Q: What does DFT (PBEsol) give for BaVAs2O8 [C2/m, #12]?
A: The DOS near E_F (about ±0.4 eV) is 0.222 states/eV per atom, the spin polarization ratio near the Fermi energy is 96.23 % and the maximum atom-resolved spin moment is 0.943 μB.

Q: What does r2SCAN meta-GGA give for titanium aluminium carbide 312 (Ti3AlC2) [P63/mmc, #194]?
A: The volume per atom is 12.7 Å³ per atom.

Q: What does optPBE-vdW give for ScGe2BiTe5 [R3m, #160]?
A: The volume per atom is 32.0 Å³ per atom.

Task: estimate the PET-OMAD-S+D3(BJ) (machine-learned potential) result for perfluoromethane (CF4) [C2/c, #15] (at 8 GPa).
Answer: volume per atom 9.4 Å³ per atom
Measurements on CF4 (C2/c) at ambient pressure find a volume of 13.28 Å³/atom (diffraction).

Task: estimate the r2SCAN meta-GGA result for PuCoC2 [Amm2, #38].
Answer: magnetic moment 1.23 μB/atom

Task: estimate the HSE06 hybrid DFT result for PtN2 [Pa-3] (+0.8% biaxial strain in the (001) plane).
Answer: m_e* 0.61 m_e

Task: estimate the BEEF-vdW result for Bi2Te3-type In2Te3 [R-3m].
Answer: DOS near E_F (about ±0.2 eV) 0.303 states/eV per atom and structural energy difference relative to the F-43m form 35.22 meV atom⁻¹

Q: What does rSCAN give for SiGe4C3 [I-42m] (+4.5% biaxial strain in the (100) plane, other dimensions held)?
A: The E(ε) − E(0) is 55.28 meV atom⁻¹ and the ⟨σ_∥⟩ (tension positive) is 13.08 GPa.

Task: estimate the r2SCAN meta-GGA result for Co9AgCu2 [P-1, #2] ((001)-plane biaxial strain: -0.5%).
Answer: magnetic moment 1.40 μB/atom

Task: estimate the HSE06+D3 result for C7H16F3NO3S [P-1, #2].
Answer: calculated band-gap energy 7.89 eV

Q: What does r2SCAN meta-GGA give for NdCuAl [P-62m, #189]?
A: The calculated band-gap energy is 0.00 eV.

Task: estimate the HSEsol+SOC result for HfZr3Pb2As2 [P-3m1, #164] (P-3m1 ordering, 0% unlike pairs).
Answer: calculated band-gap energy 0.00 eV

Task: estimate the Stillinger-Weber (force field) result for Hg3Zn2Se5 [R3m, #160].
Answer: K_0 58 GPa

Q: What does r2SCAN meta-GGA give for Cu2SnSeTe2 [Cmc21, #36] (at the lattice parameters of Cu2GeSeTe2)?
A: The DOS near E_F (about ±0.4 eV) is 0.189 states/eV per atom.

Q: What does PET-MAD-S 1.6 (machine-learned potential) give for Hg3Zn2S2Te3 [Imm2]?
A: The volume per atom is 28.5 Å³ per atom.

Q: What does DFT-LDA give for arsenic dioxide (AsO2) [I41/amd, #141]?
A: The DOS near E_F (about ±0.2 eV) is 0.321 states/eV per atom.